WS2 (tungsten disulphide), two-dimensional crystal, double layer, 180° relative rotation, S facing a hollow of the other layer | PBEsol | calculated band gap 1.4 eV
ZrS2 (zirconium(IV) sulfide), two-dimensional crystal | PBE+rVV10L | calculated band gap 1.1 eV
NaLiNb2O6 in R3, 2 + 2 superlattice | HSE06 | calculated band gap 4.7 eV
KSnP in P63mc | GW (G₀W₀@PBE) | calculated band gap 1.4 eV
orthorhombic silicon disulfide | GW (G₀W₀@PBEsol) | calculated band gap 4.3 eV
CdHgSSe in R3m | PBE | calculated band gap 0.0 eV
GeSb2S4, two-dimensional crystal | PBE+SOC (remark: doubtful: the gap is so narrow that the bands may be crossed or inverted) | calculated band gap 0.0 eV
Mg3Zn3SSe5 in Cm, 2 + 2 superlattice | r2SCAN | calculated band gap 2.4 eV
PbBr2 (lead dibromide), two-dimensional crystal, bilayer, 180° twist, Br on top of Pb | PBEsol | calculated band gap 2.6 eV
Y2TaNbO8 in P-1, 2 + 2 superlattice | PBEsol | calculated band gap 3.5 eV
HfSTe in P3m1 | PBEsol | calculated band gap 0.0 eV
fcc iridium | PBE+SOC | calculated band gap 0.0 eV; vs measured: band gap = 0 eV (a metal, no gap)